Calculated properties

SnAuPd2 (No. 123) by HSE06 (remark: doubtful: it relaxed to a cell whose proportions differ from the given one's by over 8%) -> elastic stiffness c13 150.4 GPa, elastic stiffness c33 169.9 GPa, elastic stiffness c44 68.38 GPa, Hill-averaged Poisson ratio 0.411, isotropic aggregate VP 3.767 km/s, polycrystalline shear wave velocity 1.462 km/s
Ag3Ti5 (No. 123) by PBEsol -> elastic stiffness c13 112.8 GPa, elastic stiffness c33 163.6 GPa, elastic stiffness c44 73.45 GPa, Hill-averaged Poisson ratio 0.334, isotropic aggregate VP 5.069 km/s, polycrystalline shear wave velocity 2.530 km/s
PdSrBr6 (No. 148) by r²SCAN -> elastic stiffness c13 18.77 GPa, elastic stiffness c33 41.26 GPa, elastic stiffness c44 11.67 GPa, Hill-averaged Poisson ratio 0.338, isotropic aggregate VP 2.817 km/s, polycrystalline shear wave velocity 1.395 km/s
AlCr3N2 (No. 194), in the unit cell of Ti3AlN2 by r²SCAN -> elastic stiffness c13 -3.18 GPa, elastic stiffness c33 209.6 GPa, elastic stiffness c44 89.93 GPa, maximum site-projected spin moment 2.706 μ_B, Hill-averaged Poisson ratio 0.056, isotropic aggregate VP 6.695 km/s
LuSb2O4Cl (P4/mmm) by r²SCAN -> elastic stiffness c13 35.09 GPa, elastic stiffness c33 99.60 GPa, elastic stiffness c44 29.65 GPa, Hill-averaged Poisson ratio 0.264, isotropic aggregate VP 4.661 km/s, polycrystalline shear wave velocity 2.641 km/s
Al4Co5Fe (No. 123) by PBEsol -> elastic stiffness c13 155.7 GPa, elastic stiffness c33 272.8 GPa, elastic stiffness c44 150.7 GPa, maximum site-projected spin moment 2.761 μ_B, MCA energy (positive for easy-axis anisotropy) 0.020 meV/atom, Ku 0.287 MJ/m³
Ta2CrZn (P4/mmm) by r²SCAN -> elastic stiffness c13 154.2 GPa, elastic stiffness c33 249.0 GPa, elastic stiffness c44 70.42 GPa, Hill-averaged Poisson ratio 0.333, isotropic aggregate VP 4.781 km/s, polycrystalline shear wave velocity 2.395 km/s
Lu2Sr3O5Te (No. 123) by r²SCAN -> elastic stiffness c13 41.38 GPa, elastic stiffness c33 95.77 GPa, elastic stiffness c44 28.09 GPa, Hill-averaged Poisson ratio 0.297, isotropic aggregate VP 4.479 km/s, polycrystalline shear wave velocity 2.406 km/s
CdPb4S2Se3 (No. 166), in the unit cell of Pb4MgS2Se3 by r²SCAN -> elastic stiffness c13 47.47 GPa, elastic stiffness c33 88.93 GPa, elastic stiffness c44 34.02 GPa, Hill-averaged Poisson ratio 0.314, isotropic aggregate VP 3.516 km/s, polycrystalline shear wave velocity 1.830 km/s
Al2Co8MoTi (No. 156) by PBEsol -> elastic stiffness c13 140.2 GPa, elastic stiffness c33 381.6 GPa, elastic stiffness c44 60.19 GPa, maximum site-projected spin moment 0.726 μ_B, Hill-averaged Poisson ratio 0.328, isotropic aggregate VP 6.564 km/s
ordered Sc0.25Ga0.5Al0.25N (No. 82) by r²SCAN -> elastic stiffness c13 153.5 GPa, elastic stiffness c33 244.1 GPa, elastic stiffness c44 116.6 GPa, Hill-averaged Poisson ratio 0.308, isotropic aggregate VP 7.898 km/s, polycrystalline shear wave velocity 4.159 km/s
AlB2-type chromium diboride by LDA -> elastic stiffness c13 220.8 GPa, elastic stiffness c33 401.3 GPa, elastic stiffness c44 195.5 GPa, maximum site-projected spin moment 0.000 μ_B, Hill-averaged Poisson ratio 0.262, isotropic aggregate VP 9.986 km/s; vs lab value: C13 = 119.7 GPa (single crystal, 300 K, rectangular parallelepiped resonance), C33 = 343.3 GPa (single crystal, 300 K, rectangular parallelepiped resonance), C44 = 143.1 GPa (single crystal, 300 K, rectangular parallelepiped resonance), ordered moment = 0.5 μB (for Cr, in a cycloidal order, by neutron scattering, on a very thin sample), Poisson's ratio = 0.206 (single crystal, 300 K, rectangular parallelepiped resonance)
Cu2Co3Ba (No. 191) by r²SCAN -> elastic stiffness c13 52.61 GPa, elastic stiffness c33 161.4 GPa, elastic stiffness c44 32.74 GPa, maximum site-projected spin moment 1.758 μ_B, Hill-averaged Poisson ratio 0.346, isotropic aggregate VP 4.114 km/s
ZnCo2Lu3 (No. 123) by r²SCAN -> elastic stiffness c13 53.99 GPa, elastic stiffness c33 124.9 GPa, elastic stiffness c44 55.13 GPa, maximum site-projected spin moment 1.286 μ_B, Hill-averaged Poisson ratio 0.243, isotropic aggregate VP 3.776 km/s
PbCdSSe (No. 160) by PBEsol -> elastic stiffness c13 52.31 GPa, elastic stiffness c33 92.99 GPa, elastic stiffness c44 31.09 GPa, Hill-averaged Poisson ratio 0.328, isotropic aggregate VP 3.679 km/s, polycrystalline shear wave velocity 1.860 km/s
SnRb2Br2I2 (No. 139) by PBEsol -> elastic stiffness c13 5.79 GPa, elastic stiffness c33 26.21 GPa, elastic stiffness c44 2.52 GPa, Hill-averaged Poisson ratio 0.329, isotropic aggregate VP 2.400 km/s, polycrystalline shear wave velocity 1.211 km/s
Ti2Nb3Co5 (P4/mmm), on the lattice of Ti2Nb3Ru5 by r²SCAN -> elastic stiffness c13 94.13 GPa, elastic stiffness c33 194.5 GPa, elastic stiffness c44 75.59 GPa, maximum site-projected spin moment 1.752 μ_B, Hill-averaged Poisson ratio 0.279, isotropic aggregate VP 5.450 km/s
AlRh2Nb2Sb (No. 122) by r²SCAN -> elastic stiffness c13 127.2 GPa, elastic stiffness c33 255.1 GPa, elastic stiffness c44 80.82 GPa, Hill-averaged Poisson ratio 0.311, isotropic aggregate VP 5.813 km/s, polycrystalline shear wave velocity 3.047 km/s
NaTaF6 (P42/mcm) by r²SCAN -> elastic stiffness c13 19.75 GPa, elastic stiffness c33 46.63 GPa, elastic stiffness c44 1.86 GPa, Hill-averaged Poisson ratio 0.410
LaCoPtSi2 (P4/nmm), on the lattice of LaIrPtSi2 by PBEsol -> elastic stiffness c13 93.74 GPa, elastic stiffness c33 158.9 GPa, elastic stiffness c44 68.75 GPa, maximum site-projected spin moment 0.477 μ_B, Hill-averaged Poisson ratio 0.298, isotropic aggregate VP 4.770 km/s
Fr3HCl2 (P-3m1) by HSEsol -> elastic stiffness c13 9.57 GPa, elastic stiffness c33 18.24 GPa, elastic stiffness c44 9.99 GPa, Hill-averaged Poisson ratio 0.279, isotropic aggregate VP 1.991 km/s, polycrystalline shear wave velocity 1.103 km/s
LiTaO2 (P63/mmc) by PBEsol -> elastic stiffness c13 47.90 GPa, elastic stiffness c33 257.6 GPa, elastic stiffness c44 64.89 GPa, Hill-averaged Poisson ratio 0.227, isotropic aggregate VP 5.799 km/s, polycrystalline shear wave velocity 3.446 km/s
PS2 (No. 164) by r²SCAN+D3(BJ) -> elastic stiffness c13 5.67 GPa, elastic stiffness c33 46.32 GPa, elastic stiffness c44 8.63 GPa, Hill-averaged Poisson ratio 0.280
AlAg2Ti (No. 123) by HISS -> elastic stiffness c13 93.97 GPa, elastic stiffness c33 99.00 GPa, elastic stiffness c44 71.51 GPa, maximum site-projected spin moment 1.223 μ_B, Hill-averaged Poisson ratio 0.346, isotropic aggregate VP 4.464 km/s